First-principles data

A dilute Cu solute in Hf3CN2 [Immm] was studied in DFT (r2SCAN), where its E_sol(Cu) equals 1.75 eV, its solution energy of Cu at the solubility limit equals 1.75 eV, its relaxation volume of the Cu solute equals -0.3 Å^3 and its change in heat of solution ΔH_sol on going from the elemental reference to saturation equals 0.00 eV.

Ca3SnTe4 [R-3m] was studied in r2SCAN+rVV10, where its magnetization M equals 0.0 Bohr magnetons per atom.

Within hybrid DFT (HSE06), orthorhombic Ag3S4Sb [Pmn21, No. 31] is found to have a theoretical smallest direct band-gap energy Eg,dir of 1.19 eV.

tetragonal As2Ca4Te [I-42d, No. 122] was studied in r2SCAN+rVV10, where its magnetization M equals 0.0 Bohr magnetons per atom.

Within PBEsol ΔSCF, scaled to measurement, La2SF4 [P-3m1] is found to have an estimated E_abs (Ce³⁺, lowest 4f→5d) of 3.55 eV.

Within DFT (r2SCAN), cubic Sm2Si2O7 (samarium disilicate) [Fd-3m, No. 227] is found to have a formation enthalpy of -3.2 eV/atom.

Within DFT (r2SCAN), Fe14CoGa [Cmmm] is found to have a theoretical energy band gap of 0.0 eV.

Within DFT (r2SCAN), the (101) facet of orthorhombic GeSc2 [Pnma, No. 62] (remark: on (101), with the saddle 0.56 eV below the gas) is found to have a DFT-r2SCAN reaction barrier for NH3 dissociation starting from the free molecule and clean surface of 0.00 eV.